Computed values

formula; space group; case; functional; remark; calculated band gap [eV]; experimental value
YTiPt; P-62m; -; PBEsol+DMFT; -; 0.00; -
rhombohedral PrCsS2; #166; (11-20)-oriented surface, 4.2 Å film; PBEsol; doubtful: the gap is so narrow that the bands may be crossed or inverted; 0.07; -
NbSeTe; R3m; -; r2SCAN+SOC; -; 0.00; -
tetragonal GaAgMg2Ba; #107; (100)-oriented surface, 9.3 Å film; HSE06; -; 0.00; -
orthorhombic InSc2Y3N6; #25; -; HSEsol; -; 1.46; -
trigonal RhAg2Br6; #162; 2D slab, 2 layers; HSE06+D3(BJ); -; 0.00; -
tetragonal ordered In0.5Ga0.5Sb; #122; (110)-oriented surface, 6.7 Å film; HSE06; -; 0.66; bulk In0.5Ga0.5Sb (alloy, F-43m): band gap 0.43 eV
orthorhombic Ni2Y7Se2; #44; -; r2SCAN; -; 0.00; -
BeZn4S5; R3m; (11-20) surface, 5.6 Å film; HSE06; -; 3.54; -
tetragonal Pt2Ta; #139; (001)-oriented surface, 12.6 Å film; HSE06; -; 0.00; -
cubic PdSr2Ba6; #225; (111)-oriented surface, 21.6 Å film; HSE06; -; 0.00; -
trigonal Sn6PdPt2; #164; (10-10)-oriented surface, 3.9 Å film; PBEsol+DMFT; -; 0.00; -
monoclinic ordered Ba0.5Sr0.5S6; #5; -; HSE06; -; 2.91; -
Mg4La2PtAg; Amm2; (010) surface, 4.4 Å film; HSE06; -; 0.00; -
PbSnS2; Pmmn; (010) surface, 11.7 Å film; HSE06; -; 1.49; bulk PbSnS2 (Pnma): optical gap 1.05 eV
tetragonal Al3CuAg3; #107; (110)-oriented surface, 6.3 Å film; HISS; -; 0.00; -
rhombohedral RhRaF6; #166; (11-20)-oriented surface, 7.6 Å film; HSE06; -; 2.41; -
monoclinic Ga3AlS3Se; #8; -; GW (G₀W₀@PBEsol); -; 2.00; -
trigonal BiKS2; #164; (11-20)-oriented surface, 8.1 Å film; LAK; -; 2.42; BiKS2 (R-3m): optical gap 1.55 eV (at room temperature, by diffuse reflectance, on a powder)
orthorhombic Na3BrI2; #71; -; rSCAN; -; 4.21; -
monoclinic Zr3Fe2Si4; #12; -; OFR2; -; 0.00; -
Ta3Mo; Immm; -; HSE06; -; 0.00; -
Al4AsSb3; P3m1; (11-20) surface, 6.4 Å film; EV93; -; 0.75; -
In3TeF7; Cm; -; GW (G₀W₀@r2SCAN); -; 4.60; -